{"compound": "Al1 Au1 Pd4", "space_group": "Cmmm", "method": "r2SCAN meta-GGA", "bare intraband plasma frequency ħω_p [eV]": 5.27, "minimum unscreened plasma energy over polarizations [eV]": 4.52, "plasmonic quality factor −ε1/ε2 at 633 nm": 0.46, "αs (opaque sample) [%]": 35, "visible transmittance T_vis at a film thickness of 10 nm [%]": 27, "hyperbolic spectral bandwidth Δ(ħω) [eV]": 0.00}
{"compound": "ScSn3", "space_group": "Cmcm", "method": "r2SCAN meta-GGA", "avg. Bader vol. (Sc) [Å³]": 13.1, "avg. Bader vol. (Sn) [Å³]": 28.5}
{"compound": "Cr1 Eu6 S14 Si2", "space_group": "P3", "method": "r2SCAN meta-GGA", "avg. Bader vol. (Eu) [Å³]": 18.1, "avg. Bader vol. (Cr) [Å³]": 9.7, "avg. Bader vol. (Si) [Å³]": 5.3, "avg. Bader vol. (S) [Å³]": 27.3}
{"compound": "Ge1 S8 V4", "space_group": "I-4m2", "method": "r²SCAN shifted to the HSE06 gap", "static refractive index n(0)": 3.39, "ion-clamped dielectric constant": 11.5, "refractive index at 589 nm": 3.27, "optical absorption edge at 1 μm⁻¹ (direct transitions only) [eV]": 1.21, "computed absorption onset relative to the band gap [eV]": 0.18, "optical absorption edge at 10 μm⁻¹ (direct transitions only) [eV]": 1.39, "measured": "Ge1 S8 V4 (cubic lacunar spinel, F-43m): electronic permittivity = 12.6 (single crystal, 100 K, infrared reflectivity)"}
{"compound": "Br4 Fe1 Mn1", "space_group": "C2/m", "method": "r²SCAN+U+rVV10", "electron effective mass m* [m_0]": 2.20}
{"compound": "Al1 Au2 Ca1 Si1", "space_group": "I-4m2", "method": "r2SCAN meta-GGA", "shortest Au–Al distance [Å]": 2.53, "shortest Au–Si distance [Å]": 2.53, "shortest Ca–Au distance [Å]": 3.26}
{"compound": "Cd1 Mn2 O14 P4", "space_group": "P-1", "method": "r²SCAN+U shifted to the HSE06 gap", "static refractive index n(0)": 1.75, "ion-clamped dielectric constant": 3.05, "refractive index at 589 nm": 1.78, "optical anisotropy Δn in the long-wavelength limit": 0.137, "birefringence value (Δn) at λ = 589 nm": 0.164, "Abbe no.": 29}
{"compound": "BaB2O3(OH)2", "space_group": "P2/c", "method": "r2SCAN meta-GGA", "number of electrons in occupied 5p states per Ba atom": 5.9, "VBM-referenced center of mass of the occupied Ba 5p partial DOS [eV]": -10.85, "number of electrons in occupied 1s states per H atom": 0.4, "VBM-referenced center of mass of the occupied H 1s partial DOS [eV]": -6.98, "number of electrons in occupied 2p states per B atom": 1.1, "VBM-referenced center of mass of the occupied B 2p partial DOS [eV]": -5.83}
{"compound": "Al1 Co1 Cu1 O4", "space_group": "P4_1", "method": "r²SCAN+U", "computed VBM–CBM gap [eV]": 1.42}
{"compound": "Br4 F2 Rb2 Zr1", "space_group": "C2/m", "method": "r²SCAN+rVV10", "EFG tensor eigenvalue Vzz for Rb [×10²¹ V/m²]": 1.12, "Rb quadrupolar asymmetry parameter ηQ": 0.36, "absolute value of eQV_zz/h at the rubidium nucleus [MHz]": 3.61, "highest NQR transition frequency for Rb [MHz]": 1.84, "EFG tensor eigenvalue Vzz for Zr [×10²¹ V/m²]": -18.5, "Zr quadrupolar asymmetry parameter ηQ": 0.03}
{"compound": "Cl5 Cs3 Fe1", "space_group": "I4/mcm", "method": "r²SCAN+U+rVV10 shifted to the HSE06 gap", "RI at 589 nm (polarization ⊥ c)": 1.69, "refractive index nc at 589 nm": 1.68}
{"compound": "C26H32N2O8", "space_group": "P-1", "method": "r²SCAN+rVV10", "K/G": 1.82, "speed of sound (longitudinal) [km s⁻¹]": 3.88, "sound velocity vT (shear mode) [km s⁻¹]": 2.18, "Debye sound velocity vD [km s⁻¹]": 2.43, "Debye temperature (ΘD) [K]": 355, "minimum lattice contribution to the thermal conductivity [W m⁻¹ K⁻¹]": 1.1}
{"compound": "Cr2 Np1 Rb2 S6", "space_group": "C2/m", "method": "r2SCAN meta-GGA", "b-axis hole effective mass [m_0]": 4.9, "hole effective mass along the a axis [m_0]": 8.1}
{"compound": "Br5 Tl1", "space_group": "Cm", "method": "r²SCAN+rVV10", "number of electrons in occupied 6s states per Tl atom": 2.0, "VBM-referenced center of mass of the occupied Tl 6s partial DOS [eV]": -3.79, "number of electrons in occupied 6p states per Tl atom": 0.8, "number of electrons in occupied 4p states per Br atom": 5.1, "VBM-referenced center of mass of the occupied Br 4p partial DOS [eV]": -2.29}
{"compound": "Al(NH3)2Br3", "space_group": "C2/m", "method": "r²SCAN+rVV10", "density-of-states mass of conduction electrons [m_0]": 0.40, "conduction-band effective DOS at room temperature [per cm³]": 6.2e+18, "ΔE to next CB [eV]": 1.10, "effective mass of a hole (m*h) [m_0]": 2.5, "mdh* [m_0]": 5.2, "effective DOS Nv (T = 300 K) [per cm³]": 3e+20}
{"compound": "Cu3 Ge4 Y2 Zn1", "space_group": "P-4m2", "method": "r2SCAN meta-GGA", "number of electrons in occupied 4d states per Y atom": 2.2, "normalized first moment of the occupied Y 4d projected density of states about EF [eV]": -2.93, "number of electrons in occupied 3d states per Cu atom": 9.7, "normalized first moment of the occupied Cu 3d projected density of states about EF [eV]": -3.78, "number of electrons in occupied 3d states per Zn atom": 9.9, "normalized first moment of the occupied Zn 3d projected density of states about EF [eV]": -7.90}
{"compound": "Ge1 Li1 O4 Pd1", "space_group": "Imma", "method": "r2SCAN meta-GGA", "avg. Bader vol. (Li) [Å³]": 3.4, "avg. Bader vol. (Pd) [Å³]": 12.9, "avg. Bader vol. (Ge) [Å³]": 6.2, "avg. Bader vol. (O) [Å³]": 13.2}
{"compound": "Cu2 Fe1 Ga1", "space_group": "P4/mmm", "method": "r2SCAN meta-GGA", "d ln M/d ln V": 1.13, "bulk modulus [GPa]": 144}
{"compound": "Ni16 Sc6 Ti7", "space_group": "Fm-3m", "method": "r2SCAN meta-GGA", "EFG tensor eigenvalue Vzz for Sc [×10²¹ V/m²]": 0.98, "Sc quadrupolar asymmetry parameter ηQ": 0.00, "absolute value of eQV_zz/h at the scandium nucleus [MHz]": 5.21, "highest NQR transition frequency for Sc [MHz]": 1.12}
{"compound": "Ca1 F12 K4 Mn3", "space_group": "Im-3m", "method": "r²SCAN+U", "density-of-states mass of conduction electrons [m_0]": 0.54, "conduction-band effective DOS at room temperature [per cm³]": 1e+19, "splitting between the lowest CB and the next like-spin CB [eV]": 1.57, "effective mass of a hole (m*h) [m_0]": 6.4, "mdh* [m_0]": 12, "effective DOS Nv (T = 300 K) [per cm³]": 1e+21}
{"compound": "Ga7 Si1 Sr2", "space_group": "P-4m2", "method": "r2SCAN meta-GGA", "CIE 1976 lightness": 81, "CIELAB red-green coordinate a*": 1, "CIELAB b* (+ yellow, − blue)": -2, "C*": 3}
{"compound": "Nb3Ge2", "space_group": "P4/mbm", "method": "r2SCAN meta-GGA", "number of electrons in occupied 4d states per Nb atom": 4.3, "normalized first moment of the occupied Nb 4d projected density of states about EF [eV]": -2.67, "number of electrons in occupied 4s states per Ge atom": 1.2, "normalized first moment of the occupied Ge 4s projected density of states about EF [eV]": -10.07, "number of electrons in occupied 4p states per Ge atom": 2.8, "normalized first moment of the occupied Ge 4p projected density of states about EF [eV]": -4.15}
{"compound": "Fe1 O5 Sr2 Tl1", "space_group": "Cmc2_1", "method": "HSE06 hybrid DFT", "computed Eg (direct) [eV]": 2.72, "computed SOC-corrected band gap [eV]": 2.70}
{"compound": "O6 Ru1 Sr2 Ta1", "space_group": "C2/m", "method": "r2SCAN meta-GGA", "volumetric mass density [g cm⁻³]": 7.30}
{"compound": "Cu2 Ga1 S1 Se2", "space_group": "Cc", "method": "r2SCAN meta-GGA", "stiffness matrix element C44 [GPa]": 19.6, "stiffness matrix element C55 [GPa]": 24.8, "stiffness matrix element C66 [GPa]": 31.3, "stiffness matrix element C15 [GPa]": 11.4, "stiffness matrix element C25 [GPa]": -11.0, "stiffness matrix element C35 [GPa]": 0.8}
{"compound": "As2 La1 Rh5", "space_group": "Immm", "method": "r2SCAN meta-GGA", "CIE 1976 lightness": 80, "CIELAB red-green coordinate a*": -1, "CIELAB b* (+ yellow, − blue)": 2, "C*": 2}
{"compound": "Ir1 Ru5 Ti6", "space_group": "Immm", "method": "r2SCAN meta-GGA", "absorption cross section per unit volume of a small sphere in water from 400 to 700 nm [μm²/μm³]": 6.6, "absorption cross section per unit volume of a small sphere in water from 700 to 1350 nm [μm²/μm³]": 3.1}
{"compound": "As1 O1 Y1 Zn1", "space_group": "P4/nmm", "method": "r2SCAN meta-GGA", "heat of formation [eV atom⁻¹]": -2.04}
{"compound": "In2 Pd8 Te1", "space_group": "P4/mmm", "method": "r2SCAN meta-GGA", "reflectance at a wavelength of 450 nm [%]": 60, "reflectance at a wavelength of 550 nm [%]": 66, "reflectance at a wavelength of 633 nm [%]": 70, "reflectance at a wavelength of 650 nm [%]": 70}
{"compound": "K2NaGdCl6", "space_group": "Fm-3m", "method": "r²SCAN+rVV10", "shortest Gd–Cl distance [Å]": 2.63, "shortest Na–Cl distance [Å]": 2.65, "shortest K–Cl distance [Å]": 3.73}
{"compound": "Ca3 Cu4 Zn4", "space_group": "Immm", "method": "r2SCAN meta-GGA", "bare intraband plasma frequency ħω_p [eV]": 5.51, "minimum unscreened plasma energy over polarizations [eV]": 5.23, "lowest volume plasmon energy Ep [eV]": 11.07, "plasmonic quality factor −ε1/ε2 at 633 nm": 1.9, "αs (opaque sample) [%]": 21, "visible transmittance T_vis at a film thickness of 10 nm [%]": 40}
{"compound": "Br8 K3 Mg1 Tl3", "space_group": "R-3m", "method": "r²SCAN+rVV10", "computed Eg (direct) [eV]": 3.82, "computed SOC-corrected band gap [eV]": 3.55}